Simulation summary

According to N12, B₃GaN₄ (space group P3m1, No. 156) has an average volume per atom of 7 Å³ per atom. At the PET-MAD-S 1.6+D3(BJ) (machine-learned potential) level, MgV₂O₆ (magnesium metavanadate) (space group C2/m, No. 12) (biaxially strained by -0.8% in the (001) plane) shows an average volume per atom of 13 Å³ per atom. Measurements on unstrained MgV2O6 (C2/m) find a volume of 11.28 Å³/atom (diffraction). At the HISS level, ordered Ta₀.₅Nb₀.₅C (space group P-6m2, No. 187) shows an average volume per atom of 13 Å³ per atom. At the PET-MAD-S 1.6 (machine-learned potential) level, CuGeTe (space group Pmn2₁, No. 31) shows an average volume per atom of 21 Å³ per atom. According to r2SCAN meta-GGA, zinc-blende CdSe (space group F-43m) has an average volume per atom of 29 Å³ per atom. When CdSe (P63mc) is measured, the volume is 28.05 Å³/atom (diffraction). At the vdW-DF2 level, Ag₄Pb₂S₂Te₃Se (space group P1, No. 1) shows an average volume per atom of 34 Å³ per atom. According to r2SCAN meta-GGA, SrCa2O3 (space group P-3m1) (at 12 GPa) has an average volume per atom of 14 Å³ per atom. At the HSE06 hybrid DFT level, ceria (CeO₂) (space group Fm-3m, No. 225) (biaxially strained by +1% in the (111) plane) shows an average volume per atom of 13 Å³ per atom. As measured, unstrained CeO2 (Fm-3m) has a volume of 13.20 Å³/atom (diffraction). According to DFT (PBEsol), TlCdInI5Br (space group P1) has an average volume per atom of 39 Å³ per atom. At the MACE-MPA-0+D3(BJ) (machine-learned potential) level, Hg3As2I2 (space group C2/m) (at 3 GPa) shows an average volume per atom of 28 Å³ per atom. At the r2SCAN meta-GGA level, TeO₃ (tellurium trioxide) (space group R-3c, No. 167) (-1.5% uniaxial deformation along [0001]) shows an average volume per atom of 11 Å³ per atom. When unstrained TeO3 (R-3c) is measured, the volume is 11.35 Å³/atom (diffraction). At the HSE06 hybrid DFT level, In₄Al₂AsPSb₄ (space group C2, No. 5) shows an average volume per atom of 30 Å³ per atom. According to HSE06+D3, NbSe₂Br₂ (space group C2/m, No. 12) has an average volume per atom of 26 Å³ per atom. When it is measured, the volume is 25.58 Å³/atom (293 K, diffraction). According to PBEsol0, GaIn3As2BiSb (space group Cm) has an average volume per atom of 30 Å³ per atom. According to HSE06 hybrid DFT, TiNbMoSi (space group P4mm) has an average volume per atom of 16 Å³ per atom. At the DFT (PBEsol) level, SrZnO2 (space group R-3m) (+1.2% biaxial strain in the (0001) plane) shows an average volume per atom of 19 Å³ per atom. Experiment gives unstrained SrZnO2 (Pnma) a volume of 13.90 Å³/atom (diffraction). According to r2SCAN+D3(BJ), SnS2 (space group R-3m) has an average volume per atom of 23 Å³ per atom. According to MACE-MPA-0 (machine-learned potential), AuInPd₂ (space group P4mm, No. 99) has an average volume per atom of 18 Å³ per atom. At the SCAN+rVV10 level, Sc₆Ga₂C (space group Fm-3m, No. 225) shows an average volume per atom of 19 Å³ per atom. According to HSE06 hybrid DFT, MgIr₄Zn₂Ga (space group P4/mmm, No. 123) has an average volume per atom of 14 Å³ per atom. According to r2SCAN meta-GGA, Ag₂ZnGeTe₄ (space group I-4, No. 82) has an average volume per atom of 31 Å³ per atom. According to MACE-MPA-0 (machine-learned potential), NbVMo₂ (space group P4/mmm, No. 123) has an average volume per atom of 16 Å³ per atom. According to optB86b-vdW, TaNbRu₄Pt₂ (space group I4/mmm, No. 139) has an average volume per atom of 15 Å³ per atom. According to WC, BSbO₄ (space group F-43m, No. 216) has an average volume per atom of 19 Å³ per atom.